Compound, Space group, Method, Result, measured
fluorite ZrO2, -, r2SCAN meta-GGA, density 6.22 g/cm³; energy above competing phases 57 meV/atom, "density = 5.89 g/cm³ (cubic, single crystal, synthetic gem cubic zirconia)"
KAuTe, Cmcm, r2SCAN meta-GGA, electronic permittivity 5.24, -
lanarkite-type Pb2MoO5, -, r2SCAN meta-GGA, energy of formation -1.80 eV per atom, "formation enthalpy = -1274 kJ/mol (298.15 K, solution calorimetry)"
NaCaYSe3, Imm2, DD-r2SCANH with spin-orbit coupling, excess of the least direct gap over the band gap by DD-r2SCANH 0.46 eV, -
Bi4HgS2I2, C2/m, HSE06 hybrid DFT, theoretical least direct gap 1.48 eV, -
AlSBr, Pca2_1, r2SCAN+rVV10, net moment 0.00 μB per atom, -
ZrNbGe2, Cmcm, r2SCAN meta-GGA, density 7.33 g/cm³; energy above competing phases 195 meV/atom; cohesive energy 5.50 eV/atom; states at Fermi level 0.54 per eV per atom, -
La2CuFeO6, I4/m, r2SCAN+U, "density-of-states mass of the electrons 1.89 mₑ; electrons' least distance to the next band, among the states near their edge 1.32 eV; electron mass in the lightest direction 1.00 mₑ; electron mass in the heaviest direction 1.41 mₑ; electrons' distance to the next band at their edge 1.60 eV; density-of-states mass of the holes 1.99 mₑ", -